Simulation summary

BEEF-vdW run on CsKTeF6 in P312, +3.6% shear strain between [0001] and [11-20] finished: onset energy of strong light absorption (abs. coeff. 10/μm) = 4.320 eV, reflectance at 589 nm = 5.167 %, real refractive index (589 nm) = 1.588, k (589 nm) = 0.000, real refractive index (193 nm) = 1.779, k (193 nm) = 0.083
DFT-HSE06 run on LaMoN3 in Ama2, #40, on the lattice of YMoN3 finished: onset energy of strong light absorption (abs. coeff. 10/μm) = 2.974 eV, reflectance at 589 nm = 25.76 %, real refractive index (589 nm) = 3.062, k (589 nm) = 0.002, real refractive index (193 nm) = 2.402, k (193 nm) = 1.656
SCAN+rVV10 run on AgP3O8 in C2/m, #12 finished: onset energy of strong light absorption (abs. coeff. 10/μm) = 6.713 eV, reflectance at 589 nm = 7.174 %, real refractive index (589 nm) = 1.732, k (589 nm) = 0.000, real refractive index (193 nm) = 1.999, k (193 nm) = 0.083
DFT-HSE06 run on BaSrNH in P63mc, #186 finished: onset energy of strong light absorption (abs. coeff. 10/μm) = 2.773 eV, reflectance at 589 nm = 19.49 %, real refractive index (589 nm) = 2.581, k (589 nm) = 0.000, real refractive index (193 nm) = 1.388, k (193 nm) = 1.477
r²SCAN+D3(BJ) run on tetragonal BiOBr, -4.5% biaxial strain in the (001) plane, other dimensions held finished: onset energy of strong light absorption (abs. coeff. 10/μm) = 4.059 eV, reflectance at 589 nm = 20.89 %, real refractive index (589 nm) = 2.683, k (589 nm) = 0.000, real refractive index (193 nm) = 2.329, k (193 nm) = 2.161; vs measured: BiOBr (layered BiOBr, P4/nmm): refractive index = 2.2 (nanostructure, at 1550 nm, in the basal plane, spectral ellipsometry)
DFT-r2SCAN run on Cu2MnGeS4 in I-42m, #121, +2% biaxial strain in the (001) plane, other dimensions held finished: onset energy of strong light absorption (abs. coeff. 10/μm) = 1.855 eV, reflectance at 589 nm = 27.82 %, real refractive index (589 nm) = 3.091, k (589 nm) = 0.626, real refractive index (193 nm) = 2.136, k (193 nm) = 1.482
r²SCAN+D3(BJ) run on Li2BiSbS2Cl4 in Amm2, #38 finished: onset energy of strong light absorption (abs. coeff. 10/μm) = 3.435 eV, reflectance at 589 nm = 20.04 %, real refractive index (589 nm) = 2.621, k (589 nm) = 0.000, real refractive index (193 nm) = 1.397, k (193 nm) = 1.771
r²SCAN+D3(BJ) run on SiSe2 in Ibam, #72, at 2 GPa finished: onset energy of strong light absorption (abs. coeff. 10/μm) = 3.309 eV, reflectance at 589 nm = 20.80 %, real refractive index (589 nm) = 2.677, k (589 nm) = 0.000, real refractive index (193 nm) = 3.045, k (193 nm) = 2.023
SCAN0 run on MgGa2SnO6 in P-3m1, #164 finished: onset energy of strong light absorption (abs. coeff. 10/μm) = 5.794 eV, reflectance at 589 nm = 8.163 %, real refractive index (589 nm) = 1.800, k (589 nm) = 0.000, real refractive index (193 nm) = 1.952, k (193 nm) = 0.193
DD-r²SCANH run on Mg4PbSiO8 in P3m1, #156 finished: onset energy of strong light absorption (abs. coeff. 10/μm) = 5.386 eV, reflectance at 589 nm = 7.088 %, real refractive index (589 nm) = 1.726, k (589 nm) = 0.000, real refractive index (193 nm) = 1.925, k (193 nm) = 0.881
DFT-r2SCAN run on InAl2As3 in Cc, #9 finished: onset energy of strong light absorption (abs. coeff. 10/μm) = 2.662 eV, reflectance at 589 nm = 32.11 %, real refractive index (589 nm) = 3.606, k (589 nm) = 0.170, real refractive index (193 nm) = 1.375, k (193 nm) = 2.624
MGGAC run on CaSiN2 in P4/nmm, #129 finished: onset energy of strong light absorption (abs. coeff. 10/μm) = 4.022 eV, reflectance at 589 nm = 14.26 %, real refractive index (589 nm) = 2.213, k (589 nm) = 0.025, real refractive index (193 nm) = 2.494, k (193 nm) = 0.706
OFR2 run on SrPbHf2O6 in Imm2, #44 finished: onset energy of strong light absorption (abs. coeff. 10/μm) = 4.093 eV, reflectance at 589 nm = 17.25 %, real refractive index (589 nm) = 2.421, k (589 nm) = 0.000, real refractive index (193 nm) = 2.281, k (193 nm) = 1.883
DFT-PBEsol run on Ca3MgZn2N2As2 in Pm, #6 finished: onset energy of strong light absorption (abs. coeff. 10/μm) = 2.050 eV, reflectance at 589 nm = 38.25 %, real refractive index (589 nm) = 4.162, k (589 nm) = 0.560, real refractive index (193 nm) = 1.486, k (193 nm) = 1.902
sX-LDA run on Sc3AsS3 in Cm, #8 finished: onset energy of strong light absorption (abs. coeff. 10/μm) = 2.665 eV, reflectance at 589 nm = 20.98 %, real refractive index (589 nm) = 2.691, k (589 nm) = 0.000, real refractive index (193 nm) = 1.334, k (193 nm) = 1.384
DFT-r2SCAN run on thortveitite-type Mg2As2O7, -1% uniaxial strain along [010] finished: onset energy of strong light absorption (abs. coeff. 10/μm) = 5.472 eV, reflectance at 589 nm = 7.750 %, real refractive index (589 nm) = 1.772, k (589 nm) = 0.000, real refractive index (193 nm) = 1.975, k (193 nm) = 0.417
rev-vdW-DF2 run on Hf2Zr2S7Se in P3m1, #156 finished: onset energy of strong light absorption (abs. coeff. 10/μm) = 1.497 eV, reflectance at 589 nm = 38.70 %, real refractive index (589 nm) = 3.742, k (589 nm) = 1.389, real refractive index (193 nm) = 1.887, k (193 nm) = 1.986
PBE0 run on As4GeS8 in F-43m, #216, at 1.5 GPa finished: onset energy of strong light absorption (abs. coeff. 10/μm) = 2.962 eV, reflectance at 589 nm = 30.10 %, real refractive index (589 nm) = 3.431, k (589 nm) = 0.000, real refractive index (193 nm) = 1.870, k (193 nm) = 2.230
DFT-PBEsol run on Ba2BiSbO6 in R-3, -0.5% biaxial strain in the (0001) plane finished: onset energy of strong light absorption (abs. coeff. 10/μm) = 2.752 eV, reflectance at 589 nm = 19.94 %, real refractive index (589 nm) = 2.613, k (589 nm) = 0.000, real refractive index (193 nm) = 2.250, k (193 nm) = 1.124
MGGAC run on CaZrN2 in P4/nmm, #129 finished: onset energy of strong light absorption (abs. coeff. 10/μm) = 3.555 eV, reflectance at 589 nm = 20.62 %, real refractive index (589 nm) = 2.663, k (589 nm) = 0.010, real refractive index (193 nm) = 2.199, k (193 nm) = 1.337
DFT-r2SCAN run on CuBSSe in Cc, #9, -0.8% biaxial strain in the (100) plane finished: onset energy of strong light absorption (abs. coeff. 10/μm) = 2.902 eV, reflectance at 589 nm = 27.92 %, real refractive index (589 nm) = 3.241, k (589 nm) = 0.005, real refractive index (193 nm) = 2.647, k (193 nm) = 1.402
DFT-r2SCAN run on Sr2SnO4 in P42/ncm, +1% uniaxial strain along [001], other dimensions held finished: onset energy of strong light absorption (abs. coeff. 10/μm) = 4.700 eV, reflectance at 589 nm = 10.28 %, real refractive index (589 nm) = 1.944, k (589 nm) = 0.000, real refractive index (193 nm) = 2.458, k (193 nm) = 0.615
AK13 run on Cu2HgSiS4 in I-42m, #121 finished: onset energy of strong light absorption (abs. coeff. 10/μm) = 1.883 eV, reflectance at 589 nm = 23.67 %, real refractive index (589 nm) = 2.754, k (589 nm) = 0.583, real refractive index (193 nm) = 2.236, k (193 nm) = 1.094
TASK run on FrK2AgAu2Sb2 in C2/m, #12 finished: onset energy of strong light absorption (abs. coeff. 10/μm) = 2.472 eV, reflectance at 589 nm = 26.81 %, real refractive index (589 nm) = 3.145, k (589 nm) = 0.095, real refractive index (193 nm) = 1.247, k (193 nm) = 1.252
DFT-r2SCAN run on CaMgGe in P-62m, #189, +1.6% uniaxial strain along [0001] finished: onset energy of strong light absorption (abs. coeff. 10/μm) = 1.551 eV, reflectance at 589 nm = 57.93 %, real refractive index (589 nm) = 4.736, k (589 nm) = 3.482, real refractive index (193 nm) = 0.890, k (193 nm) = 1.919
DFT-PBEsol run on SrTaNO2 in Pmc21 finished: onset energy of strong light absorption (abs. coeff. 10/μm) = 2.605 eV, real refractive index (589 nm) = 2.847, k (589 nm) = 0.316, real refractive index (193 nm) = 1.689
SCAN+rVV10 run on Ti2SiGeO8 in I-4m2, on the lattice of Zr2SiGeO8 finished: onset energy of strong light absorption (abs. coeff. 10/μm) = 2.828 eV, reflectance at 589 nm = 20.74 %, real refractive index (589 nm) = 2.673, k (589 nm) = 0.000, real refractive index (193 nm) = 1.514, k (193 nm) = 1.575
DFT-HSE06 run on Tl2LiAgBr2Cl2 in Pmm2 finished: onset energy of strong light absorption (abs. coeff. 10/μm) = 4.053 eV, reflectance at 589 nm = 14.23 %, real refractive index (589 nm) = 2.211, k (589 nm) = 0.000, real refractive index (193 nm) = 2.302, k (193 nm) = 1.454
GW (G₀W₀@HSE06) run on MgCdZnSe3 in P63mc, #186, at 1.5 GPa finished: onset energy of strong light absorption (abs. coeff. 10/μm) = 4.033 eV, reflectance at 589 nm = 16.28 %, real refractive index (589 nm) = 2.353, k (589 nm) = 0.000, real refractive index (193 nm) = 2.580, k (193 nm) = 1.518
DFT-HSE06 run on SrCaTe4 in P4/nbm, #125 finished: onset energy of strong light absorption (abs. coeff. 10/μm) = 2.316 eV, reflectance at 589 nm = 31.39 %, real refractive index (589 nm) = 3.546, real refractive index (193 nm) = 2.018, k (193 nm) = 2.180
DFT-r2SCAN run on stillwellite-type SrBPO5 in P3221, #154 finished: onset energy of strong light absorption (abs. coeff. 10/μm) = 8.235 eV, reflectance at 589 nm = 6.230 %, real refractive index (589 nm) = 1.665, k (589 nm) = 0.000, real refractive index (193 nm) = 1.838, k (193 nm) = 0.000
DFT-HSE06 run on ZnHgV2O7 in C2, #5, C2 order with 100% unlike pairs finished: onset energy of strong light absorption (abs. coeff. 10/μm) = 3.897 eV, reflectance at 589 nm = 14.59 %, real refractive index (589 nm) = 2.236, k (589 nm) = 0.000, real refractive index (193 nm) = 2.328, k (193 nm) = 1.170